Compound & Space group & Case & Functional & Remark & Result & lab value \\
\hline
AlBN2 & P3m1 & +4.5% biaxial strain in the (0001) plane & PBEsol & - & E_strained − E_unstrained 51.05 meV/atom; mean in-plane normal stress in the tension-positive convention 20.48 GPa & - \\
PbGe9 & R3m, rhombohedral & - & LDA & - & density of states within about 0.2 eV of the Fermi energy 0.088 states/eV per atom & - \\
SnGeTe2 & C2/m & -1.5% biaxial strain in the (100) plane & PBE & - & E_strained − E_unstrained 2.740 meV/atom; mean in-plane normal stress in the tension-positive convention -0.996 GPa & - \\
Nb2S5 & I4/mmm & at 4 GPa & PET-OMAD-S (machine-learned potential) & - & V/N 30.5 Å³ per atom & - \\
Mo2SSe3 & P-3m1 & -0.75% biaxial strain in the (0001) plane & r²SCAN+rVV10 & - & harmonic average of the effective mass of holes over crystal directions 1.095 mₑ & - \\
La2AlLuO6 & Pm, monoclinic & - & PBE & - & formation energy per atom -3.31 eV atom⁻¹ & - \\
BaC2 & I4/mmm & on the lattice of SrC2 & PBEsol & - & nearest-neighbor distance averaged over all atoms 1.752 Å; mean Ba-site bond distance (CN = 10) 2.899 Å & - \\
perovskite rubidium manganese fluoride & - & (001) in-plane biaxial strain of +1.6% & r2SCAN & - & crystal density 4.256 g/cm^3; nearest-neighbor distance averaged over all atoms 2.294 Å; smallest first-neighbour distance of rubidium 2.996 Å; longest Rb–X distance (X = first-shell neighbor) 3.036 Å; perpendicular strain ε⊥ along the (001) normal -1.094 % & unstrained RbMnF3 (Pm-3m): density = 4.3 g/cm³ (298 K, X-ray density) \\
Pd5Ni3 & Cmm2, orthorhombic & - & PBE & - & V/N 13.8 Å³ per atom & - \\
Ni2PClBr2 & - & ultrathin sheet, in-plane uniaxial ε = +1.5%, ⊥ shortest lattice translation & RPBE & doubtful & E_vac − EF 5.69 eV & - \\
InAlN2 & P3m1 & at 1.5 GPa & PBE & - & lowest zone-centre optic mode frequency (negative when imaginary) 143.3 cm⁻¹ & - \\
FeCoB2 & Cc & - & r2SCAN & - & density of states within about 0.4 eV of the Fermi energy 0.518 states/eV per atom; degree of spin polarisation around EF -43.66 %; maximum local spin moment 1.684 Bohr magnetons & - \\
NbPI & P-6m2, hexagonal & - & rev-vdW-DF2 & - & density of states within about 0.2 eV of the Fermi energy 0.956 states/eV per atom & - \\
NbZrS2Te2 & - & ultrathin sheet, both in-plane lattice constants changed by +2.4% & LDA & - & E_vac − EF 5.10 eV & - \\
CdZnSeTe & P3m1 & - & PET-OMat-S (machine-learned potential) & - & lowest zone-centre optic mode frequency (negative when imaginary) 37.76 cm⁻¹ & - \\
GeSb2STe3 & - & ultrathin sheet, in-plane uniaxial ε = -1.5%, ⊥ shortest lattice translation & PBEsol & - & E_strained − E_unstrained 1.400 meV/atom; uniaxial stress as force per unit width (positive for tension) -1.298 N/m & - \\
Ge2SSe & - & sheet & GLLB-SC & - & calculated direct band gap 1.853 eV & - \\
ordered Mg0.5Zn0.5O & P4/mmm, tetragonal & (001) in-plane biaxial strain of +1% & HSE06@PBE & - & calculated direct band gap 4.109 eV & Mg0.5Zn0.5O (alloy, P63mc): band gap = 4.5 eV (film) \\
Cu3S2Se & P-6m2, hexagonal & - & PBEsol & - & a-axis lattice constant 3.791 Å; c 16.55 Å; crystal density 5.381 g/cm^3; nearest-neighbor distance averaged over all atoms 2.237 Å; smallest first-neighbour distance of sulfur 2.189 Å; longest S–X distance (X = first-shell neighbor) 2.310 Å & - \\
YZrPt4 & F-43m, cubic & external pressure of 5 GPa & optB86b-vdW & - & V/N 17.6 Å³ per atom & - \\
Ge3Si3N8 & Pm & - & mBJ & - & electron band mass 0.39 mₑ & - \\
zirconium silicon telluride & P4/nmm, tetragonal & ε_[110] = -2%, uniaxial & PBE+D3(BJ) & - & average Poisson strain 0.657 % & - \\
Ba2BiTaO6 & Pmm2, orthorhombic & - & r2SCAN & doubtful: it includes the strain energy of another functional's geometry & formation energy per atom -2.68 eV atom⁻¹ & - \\
PbMgSeTe & R3m & - & MACE-MPA-0 (machine-learned potential) & - & formation energy per atom -0.74 eV atom⁻¹ & - \\
ordered KCl0.5Br0.5 & R-3m, rhombohedral & (0001) in-plane biaxial strain of -3% & PBEsol & without LO-TO splitting & highest phonon wavenumber at q = 0 (without LO–TO splitting) 156 cm⁻¹ & - \\
rutile tantalum dioxide & P4_2/mnm, tetragonal & - & r2SCAN & doubtful & V/N 11.7 Å³ per atom & TaO2 (I41/a): volume = 11.31 Å³/atom (diffraction) \\
ordered GaSbSe0.5Te2.5 & Cm, monoclinic & - & PBE+D3(BJ) & - & density of states within about 0.2 eV of the Fermi energy 0.358 states/eV per atom & - \\
Mo4Ge3Sn & R3m & - & PET-MAD-S 1.6 (machine-learned potential) & - & modulus of rigidity (Hill average) 33.77 GPa; VRH Young's modulus 93.03 GPa; elastic stiffness constant C11 206.4 GPa; elastic stiffness constant C12 144.9 GPa; elastic stiffness constant C13 90.19 GPa; elastic stiffness constant C33 135.8 GPa & - \\
cesium aluminum hydride & I-4m2, tetragonal & - & PBE & - & crystal density 2.210 g/cm^3; nearest-neighbor distance averaged over all atoms 1.883 Å; a-axis lattice constant 7.275 Å; c 4.654 Å; mean Cs-site bond distance (CN = 8) 3.266 Å & - \\
gallium telluride & R3m, rhombohedral & - & MACE-MPA-0 (machine-learned potential) & doubtful: it includes the strain energy of another functional's geometry & formation energy per atom -0.39 eV atom⁻¹ & GaTe (C2/m): formation enthalpy = -78.8 kJ/mol (298 K, calorimetry) \\
MgCd2SeTe2 & P3m1, trigonal & - & LDA & - & harmonic average of the effective mass of holes over crystal directions 0.188 mₑ & - \\
TiNbMo2 & P2/m & - & revPBE & - & V/N 16.7 Å³ per atom & - \\